First-principles data

Formula; Space group; Case; expt.; Method; Remark; Result
Ga7As6Sb; I-4m2; -; -; r2SCAN; -; theoretical energy band gap 0.7 eV
ordered Ba0.5Sr0.5TiO3; P4/mmm; -; -; rigid-ion Morse (force field); -; mean atomic volume 12 Å^3/atom
CoNiTi2O6; R3; -; -; PBE+U; -; mean atomic volume 10 Å^3/atom
2H-aluminum monophosphide; -; keeping the GaP lattice; unstrained AlP (zincblende, F-43m): static permittivity 9.9; PBE; -; static dielectric constant ε_0 11
In2AlAs3; I-4m2; -1% uniaxial strain along [110]; -; PBEsol; -; mean atomic volume 26 Å^3/atom
LaIn3; Pm-3m; -; -; MACE-MPA-0 (machine-learned potential); -; "G_Hill 30.70 GPa; modulus of elasticity (Hill average) 75.96 GPa; elastic constant C11 80.01 GPa; elastic constant C12 32.20 GPa; elastic constant C44 36.30 GPa; Hill-averaged Poisson ratio 0.237"
cubic perovskite barium lithium fluoride; -; [110], [001] shear strain component = +4.5%; -; LDA; -; lowest q = 0 optical phonon frequency ν_opt (minus sign if imaginary) 134.1 cm⁻¹
RuCoNi2Si8; Cm; +2% uniaxial strain along [100]; -; PBE; -; mean density of states in a window of roughly ±0.4 eV centred on E_F 0.279 states/eV per atom
ordered Sn0.5Si0.5O2; C2; (100)-plane biaxial strain: +3%, cell clamped out of plane; -; vdW-DF-cx; -; m_h* (harmonic average over directions) 1.675 mₑ
CuFeSn2O6; R3; -; -; MACE-MPA-0 (machine-learned potential); without LO-TO splitting; maximum zone-center phonon frequency (no LO-TO splitting) 575 cm⁻¹
sodium bismuth disulfide (NaBiS2); R-3m; -1.6% equibiaxial strain in (0001); -; r2SCAN+D3(BJ); -; mean atomic volume 23 Å^3/atom
ZrTaSi2; Pmmm; -; -; MACE-MPA-0 (machine-learned potential); -; ΔE_f -0.3 eV per atom
niobium iron antimonide half-Heusler; -; -; -; PBE; without LO-TO splitting; maximum zone-center phonon frequency (no LO-TO splitting) 262 cm⁻¹
ScNbSe2Te2; -; two-dimensional structure; -; PBE; -; ΔE_f -0.9 eV per atom
Sn2Si4CGe5; P3m1; -; -; PET-OMat-S (machine-learned potential); -; compression modulus 64 GPa
Li3Ge; Fm-3m; -; -; PET-OMAD-S (machine-learned potential); -; compression modulus 34 GPa
NbWMo2S8; Pmm2; [100] axis strained uniaxially by -3%; -; GFN1-xTB (tight binding); -; "mean density of states in a window of roughly ±0.4 eV centred on E_F 0.284 states/eV per atom; energy difference ΔE with respect to the unstrained lattice 7.022 meV/atom; uniaxial stress σ (positive in tension) -4.714 GPa"
silicon(IV) oxide (SiO2); Pccn; +3% equibiaxial strain in (100); unstrained SiO2 (P3221): volume 12.56 Å³/atom (diffraction); PET-OMAD-S+D3(BJ) (machine-learned potential); -; mean atomic volume 14 Å^3/atom
TaMoC2; P-3m1; -; -; SevenNet-l3i5 (machine-learned potential); -; compression modulus 262 GPa
TiNbAlC; P-3m1; -; -; PET-OMat-S (machine-learned potential); -; mean atomic volume 14 Å^3/atom
indium(II) selenide (InSe); I4/mcm; -; InSe (R3m): formation enthalpy -118 kJ/mol (powder, 298 K, standard enthalpy from Barin's thermochemical tables); PET-MAD-S 1.6 (machine-learned potential); -; ΔE_f -0.6 eV per atom
BiFeO3; P4mm; +4.5% biaxial strain in the (001) plane; unstrained BiFeO3 (perovskite, R3c): ordered moment 3.7 μB (for Fe, neutron diffraction); rev-vdW-DF2; -; "largest single-site spin moment (m_max) 3.676 μB; energy difference ΔE with respect to the unstrained lattice 27.68 meV/atom; mean in-plane stress (negative in compression) 6.878 GPa"
CoAg; P-6m2; [1-100] axis strained uniaxially by -1.2%; -; PBEsol; -; magnetic moment per atom 0.9 μB per atom
GaBAsSb; Pmm2; +1.5% uniaxial strain along [100]; -; r2SCAN+D4; doubtful; mean density of states in a window of roughly ±0.2 eV centred on E_F 0.033 states/eV per atom